{"formula": "cubic ZnTe", "case": "(110) face, 13.1 Å film", "xc": "HSE06@PBE", "computed band gap [eV]": 2.30, "experimental value": "bulk ZnTe (F-43m): band gap 2.26 eV"}
{"formula": "hexagonal MgSc₇", "sg": "#187", "case": "neutral scandium vacancy (VSc) (site 2 of 3), 24-atom cell, Sc-rich", "xc": "SevenNet-l3i5 (machine-learned potential)", "defect formation energy [eV]": 1.65}
{"formula": "FeSi-type RuSi", "sg": "P213", "case": "(001) surface, 11.7 Å film", "xc": "DFT-LDA", "mean distance to the nearest neighbour [Å]": 2.375, "distance between the film's outermost nuclei [Å]": 10.00, "shortest distance between two atoms [Å]": 2.358}
{"formula": "rhombohedral ZrSiC₂", "sg": "#160", "case": "(112̄0) face, 8.2 Å film", "xc": "DFT (PBE)", "electron affinity [eV]": 2.60}
{"formula": "trigonal FeGa₂S₄", "sg": "#164", "case": "nanosheet, 1 layer", "xc": "rev-vdW-DF2", "work function [eV]": 4.51}
{"formula": "α-PbO2-type GeO₂", "xc": "DFT (PBEsol)", "lattice constant a [Å]": 4.326, "lattice constant b [Å]": 5.346, "lattice constant c [Å]": 4.792, "density [g/cm³]": 6.271, "mean distance to the nearest neighbour [Å]": 1.875, "shortest distance between two atoms [Å]": 1.875, "experimental value": "GeO2 (phase not stated): density 4.25 g/cm³"}
{"formula": "orthorhombic In₂B₃N₅", "sg": "#44", "xc": "PET-OMAD-S (machine-learned potential)", "shear modulus (Hill average) [GPa]": 119.7, "Young's modulus (Hill average) [GPa]": 307.6, "highest zone-centre vibration of the computed cell [cm⁻¹]": 967.0, "Poisson's ratio (Hill average)": 0.284, "longitudinal speed of sound in a polycrystal [km/s]": 8.007, "transverse speed of sound in a polycrystal [km/s]": 4.394}
{"formula": "orthorhombic Cs₂MnH₃F₃", "sg": "#42", "xc": "revPBE", "hole mass (harmonic mean over directions) [m_e]": 3.000, "largest spin moment on one atom [μB]": 2.766}
{"formula": "Tl", "sg": "Im-3m", "xc": "MACE-MPA-0 (machine-learned potential)", "volume [Å³/atom]": 31.7, "experimental value": "volume 29.25 Å³/atom (diffraction)"}
{"formula": "tetragonal In₂SbAs", "sg": "#115", "case": "neutral arsenic vacancy (VAs), 32-atom cell, from the pure elements", "xc": "DFT-LDA", "remark": "doubtful: it includes the strain energy of another functional's geometry", "defect formation energy [eV]": 2.57}
{"formula": "CuAu-I GaAlAs₂", "case": "phosphorus substituting for arsenic (PAs), 1 in 16", "xc": "SevenNet-0 (machine-learned potential)", "substitution energy [eV]": -0.22}
{"formula": "monoclinic Co₂AgCu", "sg": "#8", "xc": "DFT (PBEsol)", "lattice constant a [Å]": 8.394, "lattice constant b [Å]": 2.582, "lattice constant c [Å]": 4.619, "density [g/cm³]": 9.744, "mean distance to the nearest neighbour [Å]": 2.463, "β of the conventional cell [°]": 99.95}
{"formula": "tetragonal HfZr₂SiO₈", "sg": "#82", "case": "neutral zirconium vacancy (VZr) (4-fold site), 24-atom cell", "xc": "DFT-LDA", "net spin moment of the cell [μB]": 4, "largest spin moment on one atom [μB]": 0.568}
{"formula": "tetragonal AgTe₂Se", "sg": "#139", "xc": "revPBE+D3(BJ)", "remark": "doubtful: the cell and its end members may not have kept one structure", "energy of mixing from AgTe3 and AgSe3 in the Im-3m structure [meV/atom]": -20.43}
{"formula": "cubic Ti₄CN₃", "sg": "#221", "xc": "GFN1-xTB (tight binding)", "bulk modulus [GPa]": 248}
{"formula": "WMoS4", "sg": "Pmmn", "case": "sheet, 3 layers", "xc": "HSE06@PBE", "computed band gap [eV]": 1.58, "experimental value": "WMoS4 (alloy, P63/mmc): band gap 2.2 eV (1 layer, 300 K, scanning tunnelling spectroscopy)"}